DFT results

Task: estimate the r²SCAN result for Li3BN2 in I41/amd.
Answer: calculated smallest direct gap 3.85 eV

Q: What does r²SCAN+U give for LiVO2F2 in P2/c (remark: the crystal is unstable)?
A: The oxidative decomposition voltage relative to lithium metal is 4.01 V and the cathodic limit vs. Li is 4.68 V.

Task: estimate the r²SCAN+rVV10 result for orthorhombic BaAu2Te2 in Pnma, No. 62.
Answer: net magnetization 0.00 μ_B/atom

Task: estimate the GGA-PBE result for half-Heusler titanium nickel stannide.
Answer: volume 17.6 Å3/atom
Experiment gives it a volume of 17.47 Å³/atom (diffraction).

Task: estimate the r²SCAN+U result for monoclinic Co3Al3Cr2O12 in P21, No. 4.
Answer: E_f -2.25 eV atom⁻¹

Task: estimate the r²SCAN+rVV10 result for MnBeGe in P63/mmc.
Answer: largest atomic magnetic moment 3.60 μ_B, net magnetization 0.00 T, magnitude of the spin polarisation P at the Fermi energy 0.0 % and E(lowest non-FM order) − E(FM) -151 meV per magnetic atom

Q: What does r²SCAN give for LiMgH2(BH4) in P-1?
A: The calculated density is 0.96 g/cm³ and the E_coh per atom is 2.88 eV atom⁻¹.

Task: estimate the r²SCAN result for tetragonal Fe6Co9Cu in P4/mmm, No. 123.
Answer: magnitude of the spin polarisation P at the Fermi energy 26 % and E(lowest non-FM order) − E(FM) 218 meV per magnetic atom

Task: estimate the r²SCAN result for Sr2LaCu6 in P6/mmm.
Answer: E_f -0.07 eV atom⁻¹

Q: What does r²SCAN+rVV10 give for GaRh3Se5 in Pmn21?
A: The calculated density is 7.72 g/cm³, the energy relative to competing phases is 13 meV per atom and the E_coh per atom is 4.34 eV atom⁻¹.

Q: What does r²SCAN give for K3PbF7 in Cm?
A: The calculated density is 3.89 g/cm³, the energy relative to competing phases is 26 meV per atom and the E_coh per atom is 3.73 eV atom⁻¹.

Task: estimate the the RPA on the volume (on PBEsol's orbitals) result for tetragonal CsIBr in I4/mmm, No. 139.
Answer: V0 (RPA) 48.23 Å3/atom

Q: What does r²SCAN+U give for orthorhombic CePO4 (cerium orthophosphate) in Cmcm, No. 63 (remark: the magnetic order is undecided)?
A: The largest atomic magnetic moment is 0.95 μ_B, the net magnetization is 0.17 T and the E(lowest non-FM order) − E(FM) is 0.0 meV per magnetic atom.

Task: estimate the HSE result for monoclinic KLaNbMoO6 in C2/m, No. 12.
Answer: largest atomic magnetic moment 1.50 μ_B and net magnetization 0.00 T

Q: What does r²SCAN give for tetragonal Hf8MnPd3 in P4/mmm, No. 123?
A: The volume is 19.4 Å3/atom.

Q: What does r²SCAN+rVV10 give for tetragonal PbF2 (lead difluoride) in I-42m, No. 121?
A: The calculated density is 8.74 g/cm³, the energy relative to competing phases is 22 meV per atom and the E_coh per atom is 4.19 eV atom⁻¹.
When PbF2 (phase not stated) is measured, the density is 8.24 g/cm³ (293 K, one of two values) and the cohesive energy is 3.51 eV per atom (heats of formation).

Q: What does r²SCAN+U give for tetragonal LiBa2NiO4 in I-4, No. 82 (remark: the crystal is unstable)?
A: The reaction energy for O2 evolution is -1.91 eV per molecule.

Task: estimate the GGA-PBE result for tetragonal Li2ZnCl4 (dilithium tetrachlorozincate) in I-4, No. 82.
Answer: net magnetization 0.00 μ_B/atom

Task: estimate the r²SCAN result for tetragonal NbBi in P4/nmm, No. 129.
Answer: volume 25.1 Å3/atom

Task: estimate the r²SCAN result for Ba2Rh9In7 in P6/mmm.
Answer: E_f -0.42 eV atom⁻¹

Task: estimate the r²SCAN+U result for CrTiO3 in P-1.
Answer: net magnetization 0.00 μ_B/atom

Q: What does r²SCAN give for orthorhombic NaYMn2O6 in Pmc21, No. 26?
A: The calculated density is 5.22 g/cm³ and the E_coh per atom is 5.38 eV atom⁻¹.

Q: What does r²SCAN give for CaPt2 in P63/mmc?
A: The volume is 18.7 Å3/atom.

Q: What does HSE give for half-Heusler TaIrSn?
A: The calculated band gap is 1.60 eV.
When TaIrSn (F-43m) is measured, the optical gap is 2.4 eV (diffuse reflectance).